Calculations on NaBaAgPbSe4 (space group I-4, no. 82) with PBEsol yield a calculated minimum vertical band gap of 0.339 eV. Calculations on MgCd3S2Se2 (space group R3m, no. 160) with PET-OMat-S (machine-learned potential) yield a volume per atom of 21.6 Å³ per atom. Calculations on cassiterite (tin dioxide) (-0.75% biaxial strain in the (100) plane) with HISS (remark: without LO-TO splitting) yield a maximum zone-center phonon frequency (no LO-TO splitting) of 820 cm⁻¹. Measurements on unstrained SnO2 (rutile, P42/mnm) find a highest zone-centre phonon of 782 cm⁻¹ (single crystal, B2g, Raman active). Calculations on AlB2-type manganese diboride (space group P6/mmm, no. 191) (-0.75% uniaxial strain along [1-100]) with MACE-MPA-0 (machine-learned potential) yield a volume per atom of 7.1 Å³ per atom. Measurements on unstrained MnB2 (P6/mmm) find a volume of 7.92 Å³/atom (diffraction). With PBEsol, we obtain for KInSe2 (space group I-4m2, no. 119) a directionally averaged hole effective mass (harmonic mean) of 0.911 mₑ, a Voigt–Reuss–Hill shear modulus of 13.01 GPa, a Young's modulus (Voigt–Reuss–Hill average) of 34.10 GPa, an elastic modulus C11 of 70.03 GPa and an elastic modulus C12 of 7.49 GPa. Calculations on Sr2Nb2Se7 (space group Cmc21, no. 36) with PBEsol (remark: without LO-TO splitting) yield a maximum zone-center phonon frequency (no LO-TO splitting) of 277 cm⁻¹. With r2SCAN, we obtain for CaCu2SiS4 (space group I-42m, no. 121) (-0.8% uniaxial strain along [100]) a unit cell dimension c of 9.140 Å, a calculated density of 3.428 g/cm3, an avg. NN distance rNN of 2.255 Å, a shortest Si–neighbor distance in the first coordination shell of 2.127 Å, a longest center-to-vertex distance in the Si coordination polyhedron of 2.127 Å and a mean transverse normal strain of 0.431 %. With DD-RSH-CAM, we obtain for InSbO4 (indium antimonate) (space group I41/amd, no. 141) (on the lattice of InPO4) a calculated minimum vertical band gap of 4.932 eV. With SevenNet-0 (machine-learned potential), we obtain for Mg2PtSn (space group P63/mmc, no. 194) (remark: without LO-TO splitting) a maximum zone-center phonon frequency (no LO-TO splitting) of 291 cm⁻¹. With r2SCAN, we obtain for Mg4ZnSe5 (space group R-3m, no. 166) a low-frequency dielectric constant of 27.7. Calculations on CoNiSn4 (space group R-3m, no. 166) with r2SCAN yield a D(E) averaged from about 0.2 eV below to about 0.2 eV above EF of 0.338 states/eV per atom. With HSE06, we obtain for LaNb2Ru3 (space group P4/mmm, no. 123) an E_f of -0.38 eV per atom.